First-principles data

We ran r2SCAN+rVV10 on rocksalt germanium(II) sulfide and found that its V/N is 19.4 Å3/atom. Experimentally, GeS (Pnma) has a volume of 20.48 Å³/atom (diffraction).
We ran PBEsol on rhombohedral CdZnSe2 (space group R3m, no. 160) and found that its V/N is 25.2 Å3/atom.
When rhombohedral Li4Mg2PbSn (space group R-3m, no. 166) (+1.5% uniaxial strain along [0001]) is calculated with r²SCAN, the V/N is 19.2 Å3/atom.
When tetragonal YOI (yttrium oxide iodide) (space group P4/nmm, no. 129) is calculated with MACE-MPA-0+D3(BJ) (machine-learned potential), the V/N is 23.9 Å3/atom.
When cubic V2MoRu (space group Fm-3m, no. 225) (at 4.5 GPa) is calculated with WC, the V/N is 13.4 Å3/atom.
We ran PET-OMat-S+D3(BJ) (machine-learned potential) on monoclinic Sc2GaIn3N6 (space group Cm, no. 8) (-3% biaxial strain in the (100) plane) and found that its V/N is 11.7 Å3/atom.
We ran LDA on α-manganese monotelluride (space group P6_3/mmc, no. 194) (-2% biaxial strain in the (0001) plane) and found that its V/N is 21.0 Å3/atom. In the lab, unstrained MnTe (P63/mmc) shows a volume of 26.62 Å³/atom (diffraction).
When ZrMnAuIn (space group P4mm) is calculated with SevenNet-l3i5 (machine-learned potential) (remark: doubtful: it relaxed to a cell whose proportions differ from the given one's by over 8%), the V/N is 18.6 Å3/atom.
When rocksalt stannous selenide is calculated with r²SCAN, the V/N is 27.3 Å3/atom. Experiment gives it a volume of 27.27 Å³/atom (diffraction).
We ran PBEsol on monoclinic Ni4GeSi3 (space group Pm, no. 6) (-2% biaxial strain in the (001) plane) and found that its V/N is 11.9 Å3/atom.
We ran PBE on tetragonal PdN2 (palladium dinitride) (space group I4_1/amd, no. 141) and found that its V/N is 12.7 Å3/atom.
We ran PBEsol on tetragonal Sr2NbTiO6 (space group I4/m, no. 87) and found that its V/N is 12.3 Å3/atom.
We ran PET-OMAD-S (machine-learned potential) on zincblende cadmium monosulfide (-1% biaxial strain in the (110) plane) and found that its V/N is 24.5 Å3/atom. As measured, unstrained CdS (F-43m) has a volume of 24.81 Å³/atom (diffraction).
We ran PET-OMAD-S (machine-learned potential) on Pb2TeS (space group P4/mmm) (at 1 GPa) and found that its V/N is 29.4 Å3/atom.
We ran r²SCAN on trigonal GaBNP (space group P3m1, no. 156) and found that its V/N is 11.9 Å3/atom.
We ran MACE-MPA-0 (machine-learned potential) on tetragonal AlTaO4 (aluminum orthotantalate) (space group P-4m2, no. 115) (at 3 GPa) and found that its V/N is 10.0 Å3/atom. When AlTaO4 (C2/m) at ambient pressure is measured, the volume is 11.73 Å³/atom (diffraction).
When HfSiC2 (space group P63mc) (+1% biaxial strain in the (0001) plane) is calculated with LDA, the V/N is 12.9 Å3/atom.
We ran PBE on cubic CuAg2Sn (space group Fm-3m, no. 225) and found that its V/N is 18.1 Å3/atom.
When orthorhombic TaMo3S8 (space group Imm2, no. 44) (+0.5% uniaxial strain along [001]) is calculated with GFN1-xTB (tight binding), the V/N is 17.5 Å3/atom.
When cubic lanthanum sesquioxide (space group Ia-3, no. 206) (+1.6% biaxial strain in the (111) plane) is calculated with r²SCAN, the V/N is 18.7 Å3/atom. Measurements on unstrained La2O3 (Ia-3) find a volume of 18.62 Å³/atom (diffraction).
When WSTe (space group P-3m1) is calculated with rev-vdW-DF2, the V/N is 22.0 Å3/atom.
We ran PET-OMat-S+D3(BJ) (machine-learned potential) on AlBNP (space group P-6m2) and found that its V/N is 14.0 Å3/atom.
When monoclinic InGaPAs (space group Pm, no. 6) is calculated with PBE, the V/N is 25.0 Å3/atom.
When tetragonal CoNiCu (space group I4mm, no. 107) (+2% biaxial strain in the (100) plane) is calculated with PET-OMat-S (machine-learned potential), the V/N is 11.4 Å3/atom.